Ti6Sn4W3MoO32 in P1 was studied in HSE06, where its calculated band gap equals 3.6 eV.

Within r²SCAN, LiAlTe2 in I-42d is found to have a calculated band gap of 2.8 eV.

Mg₄Cd₄Zn₇GeSe₁₆ in #81 was studied in HSEsol, where its calculated band gap equals 0.7 eV.

Li₂MgB₄C₄ in #12 was studied in HSE06, where its calculated band gap equals 1.9 eV.

Within HSE06, BeTiN₂ in #62 is found to have a calculated band gap of 2.3 eV.

CaCu₂(BO₃)₂ in #121 was studied in HSE06, where its calculated band gap equals 3.9 eV.

Within HSE06, BeB2O4 in I-4 is found to have a calculated band gap of 8.8 eV.

SrO₂ in #71 was studied in HSE06, where its calculated band gap equals 4.2 eV.

AgZn₃Pd(PO₄)₃ in #15 was studied in G0W0 with spin-orbit coupling, where its calculated band gap equals 3.5 eV.

Within HSE06, Sr2SnSe3 in C2/m is found to have a calculated band gap of 2.4 eV.

Within r²SCAN, GeSi₂N₄ in #148 is found to have a calculated band gap of 4.3 eV.

Within HSE06, Ca₃Ni₃Bi₄ in #220 is found to have a calculated band gap of 0.0 eV.

Cs(H2S)2(SeH) in Pmc21 was studied in HSE06, where its calculated band gap equals 4.1 eV.

AlAs in #186 was studied in HSE06, where its calculated band gap equals 2.3 eV. Experiment gives AlAs (F-43m) a band gap of 2.16 eV.

Within HSE06, HfGe₄O₁₀ in #12 is found to have a calculated band gap of 5.7 eV.

Cd3ZnTe4 in P3m1 was studied in HSE06 with spin-orbit coupling, where its calculated band gap equals 1.3 eV.

Within r²SCAN, K₂Zn₂O₃ in #14 is found to have a calculated band gap of 2.0 eV.

Mg₅Sn₁₂GeO₃₀ in #38 was studied in HSE06, where its calculated band gap equals 1.8 eV.

TaW₂MoTcO₁₅ in #2 was studied in HSE06, where its calculated band gap equals 2.8 eV.

Co₂GeAs₅ in #44 (no spin) was studied in r²SCAN, where its calculated band gap equals 0.0 eV.

Within HSE06, BeNiF₆ in #61 is found to have a calculated band gap of 3.8 eV.

Within optB86b-vdW, HfTiTe in #129 is found to have a calculated band gap of 0.0 eV.

Sb4Te3Se6 in P-3m1 was studied in HSE06, where its calculated band gap equals 0.6 eV.

Within HSE06 with spin-orbit coupling, BaCu2Te2 in Pnma is found to have a calculated band gap of 1.1 eV.

Within HSE06, HfSi₅N₈ in #62 is found to have a calculated band gap of 3.6 eV.

Within HSE06, antifluorite Rb₂O is found to have a calculated band gap of 2.7 eV.

Within G0W0 with spin-orbit coupling, MgTe₂ in #58 is found to have a calculated band gap of 1.8 eV.

Within r2SCAN+rVV10, Ac2TeSe in Fd-3m is found to have a calculated band gap of 0.0 eV.

TlCa4GdTh3Br23 in Pm was studied in r2SCAN+rVV10, where its calculated band gap equals 0.4 eV.

Within HSE06, Ca(N₃)₂ in #70 is found to have a calculated band gap of 4.8 eV.

Within vdW-DF-cx, SrIF in #166 is found to have a calculated band gap of 3.1 eV.

Within HSE06, GdGa₁₅As₁₆ in #217 is found to have a calculated band gap of 1.3 eV.